Rb2In2Sb2O (space group C2/m) was studied in r2SCAN+rVV10, where its volume equals 30.6 Å³ per atom. Y4MnOSe6 (space group P6_3mc) was studied in r2SCAN meta-GGA, where its volume equals 21.8 Å³ per atom. CaCo2BP (space group I4mm) was studied in r2SCAN meta-GGA, where its volume equals 13.4 Å³ per atom. Ag5Al2 (space group P-1) was studied in r2SCAN meta-GGA, where its volume equals 16.6 Å³ per atom. Within r2SCAN meta-GGA, CoNiRh2 (space group P4/mmm) is found to have a volume of 12.6 Å³ per atom. LiCa2NpN4 (space group I4/mmm) was studied in r2SCAN meta-GGA, where its volume equals 13.5 Å³ per atom. V3Fe3C (space group Fd-3m) was studied in r2SCAN meta-GGA, where its volume equals 11.4 Å³ per atom. Within r2SCAN meta-GGA, EuLuPd2 (space group P4/mmm) is found to have a volume of 21.7 Å³ per atom. Ba2Cu(OH)6 (space group P21/c) was studied in r2SCAN meta-GGA, where its volume equals 10.8 Å³ per atom. When it is measured, the volume is 10.85 Å³/atom (298 K, diffraction). Within r2SCAN meta-GGA, RhCu4Zn5 (space group P4/mmm) is found to have a volume of 12.6 Å³ per atom. MgSc6S8 (space group Fm-3m) was studied in r2SCAN meta-GGA, where its volume equals 18.7 Å³ per atom. WCo2 (space group P6_3/mmc) was studied in r2SCAN meta-GGA, where its volume equals 12.2 Å³ per atom. Zr3Ru4Sn (space group R-3m) was studied in r2SCAN meta-GGA, where its volume equals 17.1 Å³ per atom. Sr3YIr8 (space group R3m) was studied in r2SCAN meta-GGA, where its volume equals 18.7 Å³ per atom. Within r2SCAN meta-GGA, ScHf5Rh6 (space group Cmmm) is found to have a volume of 17.1 Å³ per atom. Within r2SCAN meta-GGA, K3HS2O8 (space group C2/c) is found to have a volume of 14.1 Å³ per atom. Experiment gives it a volume of 14.21 Å³/atom (293 K, diffraction).